Simulation summary

Calculations on Cu2SiO4 in I-42m with r2SCAN+rVV10 (remark: not the ground state) yield a largest spin moment on one atom of 0.689 μB.
With AM05, we obtain for monoclinic CaMnSSe in Cm a largest spin moment on one atom of 4.245 μB.
With r²SCAN, we obtain for trigonal Cr2O9Ti2Zn2 in P-3c1 a largest spin moment on one atom of 2.830 μB.
Calculations on monoclinic Fe4LuO8Sc in C2/m with HSEsol (remark: not the ground state) yield a largest spin moment on one atom of 3.729 μB.
With r²SCAN, we obtain for MgMnO3 in R-3 a largest spin moment on one atom of 2.910 μB. Experimentally, MgMnO3 (R-3) has an ordered moment of 2.527 μB (for Mn, 3 K, powder neutron diffraction).
With GGA-PBE, we obtain for orthorhombic F3Fe2O in Pmn2_1 (remark: not the ground state) a largest spin moment on one atom of 3.972 μB.
Calculations on LaCrO3 in R-3c (-0.75% uniaxial strain along [0001]) with GGA-PBEsol yield a largest spin moment on one atom of 2.527 μB, an energy relative to the unstrained cell of 0.511 meV/atom and a uniaxial stress, positive in tension of -1.738 GPa. As measured, unstrained LaCrO3 (Pnma) has an ordered moment of 2.49 μB (powder, for Cr, neutron diffraction).
Calculations on MnZnSe2 in C2/m with PBEsol+U yield a largest spin moment on one atom of 4.482 μB.
With r²SCAN, we obtain for monoclinic F5FeLi2 in C2/c a largest spin moment on one atom of 4.280 μB.
With PBE+U, we obtain for Tl2Ti3VO9 in C2/m a largest spin moment on one atom of 1.030 μB.
Calculations on hexagonal Hf6NiV7 in P6_3/mmc with GGA-PBE yield a largest spin moment on one atom of 0.000 μB.
With rVV10, we obtain for monoclinic FeOCl (iron(III) oxychloride) in P2/c (-1.5% uniaxial strain along [100], other dimensions held) a largest spin moment on one atom of 3.317 μB, an energy relative to the unstrained cell of 1.429 meV/atom and a uniaxial stress, positive in tension of -1.912 GPa.
With r²SCAN, we obtain for Cs5RbFe2O5 in Cm a largest spin moment on one atom of 3.500 μB.
Calculations on tetragonal Fe2P4Zr9 in P4/mbm with GGA-PBE yield a largest spin moment on one atom of 0.000 μB.
With HSEsol, we obtain for orthorhombic Cr2NbO8Ti in Cmmm (on the lattice of TiRu2NbO8) a largest spin moment on one atom of 2.234 μB.
Calculations on tetragonal Al3AuGd in I4mm with GGA-PBEsol yield a largest spin moment on one atom of 6.797 μB.
Calculations on PtFe in Pm-3m with r²SCAN (remark: not the ground state) yield a largest spin moment on one atom of 3.289 μB. In the lab, PtFe (CuAuI type, P4/mmm) shows an ordered moment of 2.8 μB (for Fe, 300 K, atomically ordered).
With LDA, we obtain for Ba2Zr2Ni3O8 in I4/mmm (remark: doubtful) a largest spin moment on one atom of 0.036 μB.
With GGA-PBEsol, we obtain for tetragonal AgCoCu6 in P4/mmm (-1% biaxial strain in the (001) plane) a largest spin moment on one atom of 1.332 μB.
Calculations on monoclinic Mg3Mn9O16 in C2 with PBE+U yield a largest spin moment on one atom of 4.550 μB.
Calculations on monoclinic Cr2Cs6O7 in P2_1/c with PBE+U yield a largest spin moment on one atom of 1.950 μB.
With PBE+U, we obtain for rhombohedral B4Eu4Ir7Rh3 in R-3m a largest spin moment on one atom of 6.680 μB.
With GGA-PBE, we obtain for orthorhombic CoSiTi in Pnma a largest spin moment on one atom of 0.000 μB.
With PBE+D3+U, we obtain for cubic HgTm in Pm-3m a largest spin moment on one atom of 1.381 μB.